Calculated properties

Tersoff (force field) gives orthorhombic tridymite (SiO₂) in No. 20 a volume per atom of 15.7 Å3/atom. In experiments on it, the volume is 15.08 Å³/atom (diffraction).

PBE+D3(BJ) predicts that a nanosheet of ordered W₀.₅Mo₀.₅Se₂ in No. 51 (2L) has an electron affinity of 3.87 eV.

DFT (LDA) predicts that MnS (110) in No. 225 (6.8 Å thick film) has a density of states within about 0.2 eV of the Fermi energy of 0.890 states/eV per atom, a spin polarization near EF of -39.79 % and a maximum local spin moment of 3.340 μB.

DFT-PBEsol gives indium-site cadmium (Cd_In) (4-fold site) in Zn₃In₂Te₆ in No. 156 (1 out of 6) (remark: doubtful: it includes the strain energy of another functional's geometry) a substitution energy of -0.01 eV.

DFT-PBE predicts that BaPbHfZrO₆ in No. 47 has a computed VBM–CBM gap of 3.40 eV.

DFT-HSE06 predicts that the (11-20) surface of CuPt-ordered InAlP2 in R3m (8.1 Å film) has a computed VBM–CBM gap of 2.19 eV. In experiments on Al0.5In0.5P (alloy, F-43m), the smallest direct gap is 2.61 eV (film, 6e+17 carriers per cm³, p-type cladding layer in laser structure, photoreflectance).

BLYP predicts that a nanosheet of InCl has an electron affinity of 2.27 eV.

B3LYP predicts that a neutral chromium-on-magnesium antisite defect (Cr_Mg) in MgCr₂O₄ in No. 141 (simulation box of 28 atoms) has a computed maximum gap around the Fermi energy of 2.399 eV, a computed energy separation between the highest filled and lowest empty states of 2.399 eV, a total spin moment per cell of 4 μB and a maximum local spin moment of 2.879 μB. When MgCr2O4 (Fd-3m) is measured, the band gap is 3.47 eV (nanostructure, UV-vis absorbance).